PBE run on MnNi2(110) surface (space group I4/mmm, no. 139), 9.3 Å thin film finished: largest local spin magnetic moment μ_spin = 3.752 Bohr magnetons
PBE+U run on Ba2MnMoO6 (space group Fm-3m, no. 225) (remark: doubtful: the moment doesn't fit the electron count, so bands are partly filled on this k-mesh) finished: largest local spin magnetic moment μ_spin = 4.006 Bohr magnetons [measured: ordered moment 4.04 μB (cubic rock-salt-ordered double perovskite, powder, for Mn, neutron diffraction)]
HSE06 run on EuSrAsI(11-20) surface (space group R3m, no. 160), 4.5 Å thin film finished: largest local spin magnetic moment μ_spin = 6.745 Bohr magnetons
PBEsol run on MgFeF4(010) surface (space group Cmmm, no. 65), 6.8 Å thin film finished: largest local spin magnetic moment μ_spin = 3.554 Bohr magnetons
PBE run on ordered Hf0.25Zr0.75O2 (space group Amm2, no. 38), Ta(Zr) defect (site 1 of 2), 1 out of 6 (remark: doubtful) finished: largest local spin magnetic moment μ_spin = 0.330 Bohr magnetons
PBE run on MgZnO2 (space group P3m1), N substituting for O (next to 3 Mg and 1 Zn), under +0.8% of biaxial strain in the (0001) plane, 16.7% N (remark: doubtful) finished: largest local spin magnetic moment μ_spin = 0.439 Bohr magnetons
revTPSS run on Mg5Zn2O7 (space group C2/m, no. 12), Va(Mg)^× defect (site 3 of 3), 42-atom simulation cell finished: largest local spin magnetic moment μ_spin = 0.184 Bohr magnetons
LDA run on Cs2CuF6 (space group Fm-3m) finished: largest local spin magnetic moment μ_spin = 0.491 Bohr magnetons
PBEsol run on Cs2PbO3 (space group Cmcm, no. 63), N(O) defect (3-fold site), doped with 16.7% nitrogen (remark: doubtful) finished: largest local spin magnetic moment μ_spin = 0.613 Bohr magnetons
r2SCAN run on HfNbTi2O8 (space group P422) finished: largest local spin magnetic moment μ_spin = 0.831 Bohr magnetons
PBE run on NaCrSe2(11-20) surface (space group R-3m, no. 166), 7.4 Å thin film finished: largest local spin magnetic moment μ_spin = 3.451 Bohr magnetons
PBEsol run on TiVWNbO8 (space group Pmmm, no. 47) (remark: doubtful) finished: largest local spin magnetic moment μ_spin = 1.219 Bohr magnetons
LDA run on manganic chloride (space group P3_212, no. 153), two-dimensional structure, 2 monolayers (remark: not the ground state) finished: largest local spin magnetic moment μ_spin = 3.946 Bohr magnetons
PBE run on CdNiTi2O6 (space group R3) finished: largest local spin magnetic moment μ_spin = 1.552 Bohr magnetons
PBE run on InTiF4 (space group P-43m), (110) surface, 7.2 Å film finished: largest local spin magnetic moment μ_spin = 0.887 Bohr magnetons
HSE06 run on Zr2TiSe6, Va(Zr)^× defect in a sheet, 36-atom simulation cell finished: largest local spin magnetic moment μ_spin = 0.000 Bohr magnetons
r2SCAN run on CdH2O2, N(O) defect in a sheet, 1 out of 14 finished: largest local spin magnetic moment μ_spin = 0.504 Bohr magnetons
HSE06 run on VNbSe4 (space group P21/c), (001) surface, 11.5 Å film finished: largest local spin magnetic moment μ_spin = 1.849 Bohr magnetons
PBE run on TiVO4(010) surface (space group Pmn2_1, no. 31), 7.4 Å thin film finished: largest local spin magnetic moment μ_spin = 0.816 Bohr magnetons
LDA run on spinel cadmium selenochromite (space group Fd-3m, no. 227) finished: largest local spin magnetic moment μ_spin = 2.787 Bohr magnetons
LDA run on CrF3 (space group R-3c) finished: largest local spin magnetic moment μ_spin = 2.706 Bohr magnetons [measured: ordered moment 3 μB (rhombohedral VF3 type, for Cr, neutron diffraction)]
LAK run on Ga3Al2As5 (space group P1), neutral As vacancy (site 3 of 5), 30-atom cell finished: largest local spin magnetic moment μ_spin = 0.092 Bohr magnetons
PBEsol run on Co3Au(111) surface (space group Pm-3m, no. 221), 4.2 Å thin film finished: largest local spin magnetic moment μ_spin = 1.829 Bohr magnetons
r²SCAN+rVV10 run on CrBr3 (space group R-3) finished: largest local spin magnetic moment μ_spin = 3.045 Bohr magnetons [measured: ordered moment 2.74 μB (rhombohedral layered, for Cr, 6 K, neutron powder diffraction)]
PBE+U run on diiron trioxide (space group R-3c, no. 167) finished: largest local spin magnetic moment μ_spin = 4.163 Bohr magnetons [measured: Fe2O3 (hematite, R-3c): ordered moment 4.9 μB (for Fe, bulk)]
r²SCAN+D3(BJ) run on tolbachite (copper dichloride), two-dimensional structure, 1-layer slab finished: largest local spin magnetic moment μ_spin = 0.579 Bohr magnetons
LDA run on Ge5Si7 (space group P3m1, no. 156), Va(Ge)^× defect (site 4 of 5), 36-atom simulation cell finished: largest local spin magnetic moment μ_spin = 0.000 Bohr magnetons
PBEsol run on rutile MnF2 (space group P42/mnm), Bi substituting for Mn, 1 in 8 finished: largest local spin magnetic moment μ_spin = 4.138 Bohr magnetons
HSEsol run on LiCrPBr(11-20) surface (space group P3m1, no. 156), 3.5 Å thin film finished: largest local spin magnetic moment μ_spin = 3.336 Bohr magnetons
PBEsol+U run on HgMnO3 (space group Pm-3m, no. 221) finished: largest local spin magnetic moment μ_spin = 3.007 Bohr magnetons
rev-vdW-DF2 run on chromium oxide bromide (space group Pmmn, no. 59) finished: largest local spin magnetic moment μ_spin = 2.840 Bohr magnetons
PBE run on zinc monoxide, (110)-cut slab, ca. 10 Å thick, outermost zinc exchanged for nickel finished: largest local spin magnetic moment μ_spin = 1.466 Bohr magnetons